Simulation summary

Within N12, Ga$_4$B$_2$As$_3$Sb$_3$ (P3m1, #156) (+0.5% biaxial strain parallel to (0001)) (remark: without LO-TO splitting) is found to have a highest phonon wavenumber at q = 0 (without LO–TO splitting) of 631 cm^-1.
Within SevenNet-l3i5 (machine-learned potential), LaInOSe$_2$ (Aem2, #39) is found to have a formation enthalpy of -1.81 eV atom⁻¹.
LaRuCuB$_2$ (I$\bar{4}$m2, #119) was studied in PET-OMat-S (machine-learned potential), where its elastic stiffness constant C$_{44}$ equals 65.14 GPa, its Hill-averaged Poisson ratio equals 0.256, its polycrystalline P-wave velocity equals 5.427 km s⁻¹, its transverse wave speed c$_T$ in a polycrystalline solid equals 3.107 km s⁻¹ and its elastic Debye temperature θ$_D$ equals 420.1 K.
Ga$_4$BP$_4$Sb (R3m, #160) was studied in DFT-r2SCAN, where its mean density of states in a window of roughly ±0.2 eV centred on E$_F$ equals 0.084 states/eV per atom.
OsAu$_5$ (Cmmm, #65) was studied in MACE-MPA-0 (machine-learned potential), where its bulk modulus B equals 154 GPa.
Within DFT-PBEsol, Mo3Rh (Pm-3n) is found to have a Hill-averaged Poisson ratio of 0.335, a polycrystalline P-wave velocity of 6.262 km s⁻¹, a transverse wave speed c$_T$ in a polycrystalline solid of 3.118 km s⁻¹ and an elastic Debye temperature θ$_D$ of 422.8 K.
Within DFT-r2SCAN, CuSiSbS (R3m, #160) is found to have an electron effective mass m* of 0.23 mₑ.
Mg$_2$NiO$_3$ (Immm, #71) was studied in OFR2, where its max. atomic spin moment m$_s$ equals 1.510 μB.
Within MACE-MPA-0 (machine-learned potential), Cd3Zn2S4Se (R3m) (-1% uniaxial strain along [11-20]) (remark: without LO-TO splitting) is found to have a highest phonon wavenumber at q = 0 (without LO–TO splitting) of 307 cm^-1.
CdZn$_5$SSe$_5$ (Cm, #8) ([001], [010] shear strain component = +1.2%) was studied in Stillinger-Weber (force field), where its E$_{strain}$ equals 0.330 meV/atom and its shearing stress equals 0.370 GPa.
HfPd$_3$ (Pm$\bar{3}$m, #221) was studied in DFT-HSE06, where its atomic volume equals 15.8 Å³ per atom. Experimentally, HfPd3 (P63/mmc) has a volume of 15.57 Å³/atom (diffraction).
Within revTPSS, Pd$_3$PtSn$_4$ (Pm, #6) is found to have a calculated band gap of 0.00 eV.
Al3Cu3NbTa (P4mm) was studied in MS-PBEl, where its atomic volume equals 14.7 Å³ per atom.
SnGe7C4 (P3m1) (-0.5% uniaxial strain along [11-20]) was studied in PBEsol+SOC, where its mean density of states in a window of roughly ±0.4 eV centred on E$_F$ equals 0.157 states/eV per atom.
Within DFT-HSE06, Hf$_2$Mn$_3$Fe (R$\bar{3}$m, #166) (remark: doubtful) is found to have a bulk modulus B of 103 GPa.
Tl2CdZnF6 (P4/mmm) was studied in optB88-vdW, where its elastic stiffness constant C$_{33}$ equals 132.4 GPa, its elastic stiffness constant C$_{44}$ equals 19.50 GPa, its Hill-averaged Poisson ratio equals 0.343, its polycrystalline P-wave velocity equals 3.978 km s⁻¹, its transverse wave speed c$_T$ in a polycrystalline solid equals 1.943 km s⁻¹ and its elastic Debye temperature θ$_D$ equals 258.4 K.